formula & method & atomic volume [Å³ per atom] & measured \\
\hline
wakefieldite (YVO$_{4}$) & DFT-r2SCAN & 13.3 & volume 13.28 Å³/atom (diffraction) \\